First-principles data

At the G0W0 from r2SCAN level, TiV2MoO10 [P21] shows a calculated smallest vertical QP gap minus fundamental QP gap (G₀W₀ without e–h interaction) of 0.13 eV.
At the the study of a defect in DD-RSH-CAM (on r2SCAN+rVV10's structures) level, an As-site vacancy in Cs2Cd2AsI3 [P-4m2] shows a donor ionisation energy EC − ED calculated with DD-RSH-CAM of 1.02 eV, a defect acceptor level above the VBM (DD-RSH-CAM) of 1.87 eV and a DD-RSH-CAM depth of the defect's deepest level from the nearer band edge of 1.02 eV.
According to r2SCAN+rVV10, K5YZr3Se8 [P3m1] (remark: the magnetic order is undecided) has a site magnetic moment (max.) of 0.26 μB, a Js of 0.03 T, an absolute spin polarisation at the Fermi level of 25 % and a lowest energy among non-FM spin configurations, referenced to FM of 0.0 meV per magnetic atom.
According to r2SCAN meta-GGA, Ni2AlSi3 [P-3m1] has an atomic volume of 15 Å^3/atom.
According to rev-vdW-DF2, ordered W0.5Mo0.5S2 [Pc] has an E_form of -0.9 eV/atom.
At the r2SCAN meta-GGA level, CaGa6 [P4/mmm] shows a mass density of 5.48 g/cm³, a decomposition energy (negative if stable) of 14 meV/atom, a cohesive energy (E_coh) of 3.02 eV/atom and a total DOS at the Fermi energy of 0.24 per eV per atom.
According to r2SCANh, Sr2YTaO6 [Fm-3m] has a calculated band gap of 4.9 eV. Experimentally, Sr2YTaO6 (P21/c) has a band gap of 4.7 eV (powder, diffuse reflectance).
According to TASK, SiB5CP5 [P3m1] has a calculated TASK band gap indirectness (E_dir − Eg) of 1.93 eV.